Computed values

## In3AlP3As in Amm2, +1.2% biaxial strain in the (010) plane
DFT-r2SCAN results
remark: doubtful
ε(0): 12.4

## RhPt$_2$ in P$\bar{3}$m1, trigonal
LAK results
enthalpy of formation: -0.02 eV atom⁻¹

## SrAl$_2$O$_4$ in P2$_1$/m, monoclinic
r2SCAN0 results
theoretical bandgap energy: 7.50 eV
experiment: SrAl2O4 (P21): band gap 6.5 eV

## CaSiF₆ in Fm3̄m
DFT (LDA) results
enthalpy of formation: -3.77 eV atom⁻¹
experiment: CaSiF6 (tetragonal): formation enthalpy -2824 kJ/mol (298.15 K)

## ZrNbCO in P4/mmm, tetragonal
DFT-PBEsol results
(ρλ)_avg over directions: 7.401 10⁻¹⁶ Ω m²
ρ$_{0λ}$ within the basal plane: 6.032 10⁻¹⁶ Ω m²
ρ$_0$ × λ (∥ c): 13.55 10⁻¹⁶ Ω m²
Poisson's ratio (Hill): 0.281
longitudinal sound velocity v$_l$ (polycrystalline): 7.662 km s⁻¹
polycrystalline shear wave velocity: 4.228 km s⁻¹

## GaAl$_2$As$_3$ in P3m1, trigonal, +2% biaxial strain parallel to (10$\bar{1}$0)
PET-MAD-S 1.6 (machine-learned potential) results
average lattice thermal conductivity at 300 K: 39.03 W/mK
300 K lattice thermal conductivity (LTC) transverse to the c axis: 43.15 W/mK
c-axis phonon thermal conductivity κ$_{ph}$ at T = 300 K: 30.78 W/mK
isotropic average of the lattice thermal conductivity tensor at 300 K in the absence of isotopic disorder: 39.56 W/mK

## Ta$_3$Be$_2$ in P4/mbm, tetragonal
DFT-PBEsol results
remark: without LO-TO splitting
highest Γ-point phonon frequency: 676 1/cm

## Sb$_4$AlNAs$_4$ in I$\bar{4}$, tetragonal, under uniaxial strain of -1% in the [110] direction
DFT-HSE06 results
atomic volume: 24.3 A^3/atom

## AgInTe$_2$O$_8$ in C2/m, monoclinic, (001) plane strained biaxially by +3%, remaining dimensions unchanged
DFT-HSE06 results
wavenumber of the lowest-lying optical phonon at the Brillouin zone centre (negative if imaginary): 32.64 1/cm

## Ti$_2$CSi in P6$_3$/mmc, hexagonal
HISS results
atomic volume: 12.5 A^3/atom

## Ti$_3$Mo$_5$ in Im$\bar{3}$m, cubic
PET-OMat-S (machine-learned potential) results
wavenumber of the lowest-lying optical phonon at the Brillouin zone centre (negative if imaginary): 146.7 1/cm

## Bi$_2$O$_2$Se in I4/mmm, tetragonal, -1.5% biaxial strain parallel to (110)
SCAN+rVV10 results
total energy per atom referenced to zero strain: 5.119 meV atom⁻¹
average in-plane normal stress (+ tensile, − compressive): -2.831 GPa